Computed values

Formula, Space group, measured, Functional, Mean atomic volume [Å^3/atom]
CaLa₃InSnGe₄, #6, -, SevenNet-l3i5 (machine-learned potential), 26.1
VPd₃, #194, VPd3 (I4/mmm): volume = 14.34 Å³/atom (diffraction), SevenNet-l3i5 (machine-learned potential), 14.8
Ba₃Pd₂Ga₂, #71, -, r2SCAN, 30.2
CsRbCuAuCl6, I-4m2, -, PBEsol, 26.3
In3P2Sb, Cmc21, -, r2SCAN, 28.6
Co6Ga5Ge, Cmmm, -, PBEsol, 11.5
RhNi₃Al₄, #123, -, r2SCAN+rVV10, 12.1
Ta₂Mo₂C₃, #12, -, r2SCAN+D3(BJ), 11.8
Al₂PSb, #26, -, PBEsol, 24.5
SrTe, #194, -, PET-OMAD-S+D3(BJ) (machine-learned potential), 34.8
Hf₂NbTe₆, #12, -, r2SCAN+rVV10, 30.1
AgAu5In2, C2, -, PBEsol, 17.8
CoNi, #187, -, LDA, 10.0
BiGaO3, Pnma, -, HSE06, 11.6
HfTiV3Mo2, C2/m, -, HSE12s, 15.5
In₅SnSbAs₂Te, #1, -, PET-OMat-S (machine-learned potential), 34.2
MoW₅Al₈, #65, -, PET-MAD-S 1.6 (machine-learned potential), 15.3
NaHfZr₂O₆, #8, -, r2SCAN, 12.8
Al4Te3S3, Cm, -, HSE06, 28.1
HfGa₃, #69, HfGa3 (I4/mmm): volume = 17.01 Å³/atom (diffraction), PBEsol, 16.5
FeNiPt, #63, -, EAM (force field), 11.8
Ag₃BrI₂, #44, -, r2SCAN, 33.8
RuFeP₄, #10, -, r2SCAN, 13.6
RhCuAg₇, #44, -, r2SCAN, 16.2
GeAs₂, #12, -, r2SCAN, 19.5
NbMoSi, #189, -, r2SCAN+SOC, 15.4
SrAu2ZnAl, F222, -, PBEsol, 21.0
HfZrCSi, P4/mmm, -, SevenNet-0 (machine-learned potential), 16.7
Sc₄Y₄As₄BiSb₃, #160, -, PBEsol, 24.2
HfTi3Ru2, Amm2, -, r2SCAN, 16.0
Mg₃Zn₃Se₅O, #155, -, r2SCAN, 21.6
Al₂SbAs, #65, -, HSE06, 27.3